Sc$_2$MnO$_4$ (P4/ncc) by PBE+U => cell volume per atom 11.7 Å^3/atom
AgCuCl$_2$ (R3m), pressure: 6 GPa by MS2 => cell volume per atom 19.0 Å^3/atom
TiCu (P6$_3$/mmc) by DFT-PBEsol => cell volume per atom 13.8 Å^3/atom; vs experiment: TiCu (P4/mmm): volume 14.08 Å³/atom (diffraction)
CdTiO$_3$ (R3c) by DFT-PBE => cell volume per atom 11.7 Å^3/atom; vs experiment: CdTiO3 (Pna21): volume 11.03 Å³/atom (diffraction)